Formula, Space group, System, observed, Theory, Remark, Result
TiHf2S6, P-31m, -, -, HSE, -, "theoretical direct gap E_g,dir 2.015 eV"
GeAsSe, "Pnna, No. 52", -, -, TPSSh, -, "theoretical direct gap E_g,dir 2.341 eV"
C₃H₅N₉, "P1̄, No. 2", -, -, evGW0@r2SCAN, -, "theoretical direct gap E_g,dir 6.977 eV"
NaCd₂InSe₄, "I4̄2m, No. 121", -, -, evGW@r2SCAN, -, "theoretical direct gap E_g,dir 2.312 eV"
LaGaO3, Imma, -, LaGaO3 (Pnma): band gap 4.4 eV, r²SCAN, -, "theoretical direct gap E_g,dir 4.322 eV"
Lu₂Ge₂O₅, "P3̄m1, No. 164", on the lattice of Sc2Ge2O5, -, HSE, -, "theoretical direct gap E_g,dir 1.568 eV; median photon energy hν for optical transitions 6.019 eV"
tetragonal platinous sulfide, -, -, "optical gap 0.8 eV (tetragonal, B17, polycrystal)", HSE06@PBE, -, "theoretical direct gap E_g,dir 1.572 eV"
Se2I, C2/m, -, -, r2SCAN+D3(BJ), -, "theoretical direct gap E_g,dir 1.066 eV"
BaCa₃S₄, "Cmmm, No. 65", -, -, TPSS, -, "theoretical direct gap E_g,dir 2.334 eV"
Ba3In2O6, I4/mmm, +0.75% uniaxial strain along [100], -, LAK, -, "theoretical direct gap E_g,dir 2.099 eV"
ZnCdTe2, P-4m2, -, -, RS-DDH, -, "theoretical direct gap E_g,dir 1.567 eV"
Li₂Ba₇Sn₂P₁₂O₄₀, "P1̄, No. 2", -, -, r²SCAN, -, "theoretical direct gap E_g,dir 4.773 eV"
BaCdAsF, "P4/nmm, No. 129", +0.75% uniaxial strain along [001], -, r²SCAN, -, "theoretical direct gap E_g,dir 1.348 eV"
stannite-type Cu₂HgSnTe₄, -, -1.2% uniaxial strain along [001], -, HSE, -, "theoretical direct gap E_g,dir 0.378 eV"
C28H16S2, P21/c, at 6 GPa, -, rVV10, -, "theoretical direct gap E_g,dir 1.779 eV"
Cd₃Zn₂S₅, "I4̄m2, No. 119", -, -, DFT-LDA, -, "theoretical direct gap E_g,dir 1.463 eV"
BaZrO3, I4/mcm, -, "BaZrO3 (cubic perovskite, Pm-3m): smallest direct gap 4.89 eV (UV-visible transmittance)", HSE, -, "theoretical direct gap E_g,dir 4.747 eV"
elemental nitrogen (N), "P4₂/mnm, No. 136", -, "N2 (Pa-3): optical gap 8.5 eV (film, 6 K, VUV absorption)", rev-vdW-DF2, -, "theoretical direct gap E_g,dir 6.977 eV"
BaCaPH, "P6₃mc, No. 186", -, -, optB88-vdW, -, "theoretical direct gap E_g,dir 1.922 eV"
LiYTi₂O₆, "R3, No. 146", "+1% uniaxial strain along [11-20], other dimensions held", -, DFT-LDA, -, "theoretical direct gap E_g,dir 3.193 eV"
Lu₂TaNbO₈, "P2, No. 3", -, -, HSE, -, "theoretical direct gap E_g,dir 5.305 eV; median photon energy hν for optical transitions 10.04 eV"
tricesium hexafluoroscandate (Cs₃ScF₆), "Fm3̄m, No. 225", on the lattice of Rb3ScF6, -, GGA-PBEsol, -, "theoretical direct gap E_g,dir 6.742 eV"
C14H12Cl6Si2, P-1, +1.5% biaxial strain in the (001) plane, -, PBEsol+D3(BJ), -, "theoretical direct gap E_g,dir 4.165 eV"
CH₇F₅N₆O₂S, "P1̄, No. 2", at 2 GPa, -, RS-DDH, -, "theoretical direct gap E_g,dir 6.893 eV"
Mg₂Zn₆SeSTe₆, "Cm, No. 8", on the lattice of Cd2Zn6SeSTe6, -, GW (G0W0 from HSE06), -, "theoretical direct gap E_g,dir 2.587 eV"
Pb₂HfO₄, "I4/mmm, No. 139", on the lattice of Ba2HfO4, -, HSE, -, "theoretical direct gap E_g,dir 2.782 eV"
Pb₃ZrTiSnO₉, "Cm, No. 8", -, -, GGA-PBEsol, -, "theoretical direct gap E_g,dir 2.831 eV"
boron nitride (BN), "Fmm2, No. 42", -, "BN (hexagonal (h-BN), P63/mmc): smallest direct gap 6.4 eV (film, 300 K, photocurrent spectroscopy)", HSE, -, "theoretical direct gap E_g,dir 5.892 eV"
Cu4I3Cl, P-43m, -, -, B3PW91, "doubtful: differences from other cells or methods may come from unequal k-meshes, smearings or other settings", "theoretical direct gap E_g,dir 2.578 eV"
Li7NbO6, R3, -, -, HSE06@PBE, -, "theoretical direct gap E_g,dir 6.073 eV"
CsCl-type strontium monotelluride, -, at 1 GPa, SrTe (Fm-3m) at ambient pressure: smallest direct gap 3.6 eV (optical spectroscopy), M06-SX, -, "theoretical direct gap E_g,dir 1.029 eV; harmonic average of the effective mass of holes over crystal directions 0.268 m0; median photon energy hν for optical transitions 5.545 eV"
CaC2-II, C2/c, on the lattice of EuC2, -, HSE, doubtful: the cell isn't fully relaxed, "theoretical direct gap E_g,dir 4.226 eV"